Calculated properties

| Crystal | Symmetry | System | Theory | Remark | Theoretical E$_g$ [eV] | lab value |
|---|---|---|---|---|---|---|
| cadmium tin oxide (CdSnO$_3$) | C2/m, No. 12 | - | PBE | - | 0.58 | CdSnO3 (Pnma): optical gap = 3.0 eV (at an unstated temperature) |
| SnGeSeTe | Pm, No. 6 | isolated sheet, 1 layer | HSE06@PBE | - | 0.93 | - |
| PbAl2SnO6 | R3 | - | HSE06 | - | 2.48 | - |
| zinc-blende SiGe(110) | F$\bar{4}$3m, No. 216 | 7.8 Å film, hydrogen-capped | HSE06@PBE | - | 1.85 | Si0.5Ge0.5 (alloy, amorphous): optical gap = 1.45 eV (film, hydrogenated a-Si,Ge:H, about 50 at.% Ge, glow discharge, Tauc plot) |
| Cs$_2$TiBrI$_5$ | I4mm, No. 107 | - | revTPSS | - | 0.78 | - |
| tantalum arsenide (TaAs) | I4$_1$md, No. 109 | (110) surface, 6.1 Å film | r2SCAN | doubtful: the gap is so narrow that the bands may be crossed or inverted | 0.02 | - |
| indium scandium aluminum nitride (In$_2$ScAlN$_4$) | Cm, No. 8 | (010) surface, 3.4 Å film | r2SCAN | - | 1.94 | - |
| 2H-WS2 | P63/mmc | sheet, 2 layers | HSE06@PBE | - | 2.00 | WS2 (P63/mmc): optical gap = 1.98 eV (nanostructure, 1 layer, room-temperature photoluminescence) |
| orthorhombic MgGeN$_2$ | Pna2$_1$, No. 33 | - | r2SCAN+D3(BJ)-ATM | - | 3.40 | MgGeN2 (Pna21): band gap = 4.28 eV (film, optical transmittance) |
| SnGeSi4 | Cm | (010) surface, 4.0 Å film, hydrogen-capped | HSE06 | - | 2.82 | - |
| AgP$_2$BiSe$_6$ | R$\bar{3}$, No. 148 | - | HSE06@PBE | - | 1.98 | band gap = 1.44 eV (single crystal, optical transmission) |
| beta-Ga$_2$O$_3$(001) | - | 22.9 Å film | PBE | - | 0.95 | bulk Ga2O3 (β, C2/m): optical gap = 4.7 eV (single crystal, (001) face, UV transmission) |
| ZnCdC$_2$O$_6$ | R$\bar{3}$, No. 148 | - | HSE06@PBE | - | 5.27 | - |
| tungsten titanium oxide (WTiO$_4$) | Imm2, No. 44 | (100) surface, 8.0 Å film | PBEsol | - | 0.21 | - |
| hafnium selenide (HfSe$_2$) | P2$_1$/c, No. 14 | (001) surface, 9.9 Å film | r2SCAN | - | 1.30 | bulk HfSe2 (P-3m1): band gap = 1.31 eV (20 K, transmittance and thermoreflectance) |
| gallium aluminum tungsten oxide (GaAlWO$_6$) | P$\bar{4}$2$_1$m, No. 113 | - | LDA | - | 1.16 | - |